ZrSn3S8 (P2/m), freestanding sheet, thickness of 2 layers by HSE06@PBE => ionization potential 7.25 eV
rhombohedral Sb2Se3, neutral Sb vacancy defect (v_Sb), 35-atom supercell by PBE+D3(BJ) => mean outward NN displacement Δr around the defect -0.005 Å, displacement d_max of the most displaced host atom 0.133 Å
tetragonal YBa2Cu3O6 (P4/mmm), O-site C (C_O) (6-fold site), x_C = 16.7% by r2SCAN meta-GGA => unit cell dimension c 12.36 Å, mean dopant–neighbour distance over the 2 closest atoms 1.873 Å, relative change in mean atomic volume 3.626 %
Bi2Te3 (R-3m), Te-site I (I_Te) (3-fold site), 1 of 21 replaced by PBE+D3(BJ) => a 4.434 Å, unit cell dimension c 29.93 Å, mean dopant–neighbour distance over the 3 closest atoms 3.243 Å, relative change in mean atomic volume 1.029 %
InGaN2 (R3m), Sn substituting for In, 1 in 7 by PET-OMAD-S (machine-learned potential) => substitution energy E_sub -0.14 eV
wurtzite ZnO (P63mc), (10-10) surface, 5.7 Å film by HSE06@PBE => calculated minimum vertical band gap 2.957 eV; vs lab value: bulk ZnO (P63mc): band gap = 3.4 eV (298 K)
WTi3C4 (R-3m), Ti-site Ta (Ta_Ti) (site 2 of 2), 1 of 12 replaced by DFT-LDA => mean density of states in a window of roughly ±0.4 eV centred on EF 0.307 states/eV per atom
NiCu3 (R-3m), (11-20) surface, 4.9 Å thick by r2SCAN meta-GGA => mean density of states in a window of roughly ±0.2 eV centred on EF 0.688 states/eV per atom
1T-PtSe2 (P-3m1), neutral Pt vacancy, 27-atom cell, Pt-rich by DFT (PBEsol) => formation enthalpy 2.16 eV
RbGeCl3 (P21/m) by DFT (PBE) (remark: doubtful: it includes the strain energy of another functional's geometry) => formation energy from the elements -1.34 eV per atom
θ-Al2Cu, (101) surface, 9.4 Å thick by rVV10 (remark: doubtful: it includes the strain energy of another functional's geometry) => E_surf 1.18 J/m2
MoSeS (C2/m), freestanding sheet, thickness of 2 layers by PET-OMat-S+D3(BJ) (machine-learned potential) => cleaving energy 0.54 J/m2
ordered Sc0.6Al0.4N (C2/m), neutral antisite Al on the Sc sublattice (Al_Sc) (site 1 of 2), 30 atoms per supercell, pure elements as reference by DFT (PBEsol) => formation enthalpy 1.56 eV
perovskite KMgF3 (Pm-3m), neutral F vacancy defect (v_F), 40-atom supercell by DFT (PBEsol) => total magnetic moment per cell 1 Bohr magnetons, maximum site-projected spin moment 0.039 Bohr magnetons
LiAgGa2Te4 (I-4) by PBE+D3 => formation energy from the elements -0.46 eV per atom
Bi2In2As3Br3 (Cm), freestanding sheet, thickness 1 layer by PBE+D3(BJ) => mean nearest-neighbour (NN) spacing 2.730 Å, thickness t measured between outermost atomic centres 7.400 Å, a 4.115 Å, b lattice parameter 6.891 Å
ZrTiSe2S2 (P3m1), Br substituting for S (site 3 of 4), 1 in 12 by r2SCAN+rVV10 => mean density of states in a window of roughly ±0.4 eV centred on EF 0.242 states/eV per atom
AuSn4 (Ccce) by PET-MAD-S 1.6 (machine-learned potential) => V/N 25.6 Å³ per atom; vs lab value: AuSn4 (Aea2): volume = 24.84 Å³/atom (diffraction)
YSc4AlGaN7 (Cm) by SevenNet-0 (machine-learned potential) => highest zone-center phonon frequency of the computed cell 677.7 cm⁻¹, mixing enthalpy with respect to Cm YSc4Al2N7 and Cm YSc4Ga2N7 -5.132 meV atom⁻¹
ordered Cd0.25Hg0.75S (P-43m) by DFT (PBE) => V/N 26.1 Å³ per atom
RhCd2 (P4/mmm), Rh-site Pd (Pd_Rh), 25% Pd-doped, under -0.8% (001) epitaxial strain by r2SCAN+rVV10 => mean density of states in a window of roughly ±0.4 eV centred on EF 0.291 states/eV per atom
hcp Fe by DFT-LDA => a 2.405 Å, unit cell dimension c 3.804 Å, crystal density 9.729 g/cm3, mean nearest-neighbour (NN) spacing 2.355 Å, smallest interatomic separation 2.355 Å; vs lab value: Fe (bcc, Im-3m): density = 7.8 g/cm³
ordered AlSb0.5As0.5 (P-4m2) by HSE06 hybrid DFT => calculated Eg 1.39 eV
ZnSiCl6 (R-3), (10-10) surface, 5.3 Å thick by PW91 (remark: doubtful: it includes the strain energy of another functional's geometry) => E_surf -0.35 J/m2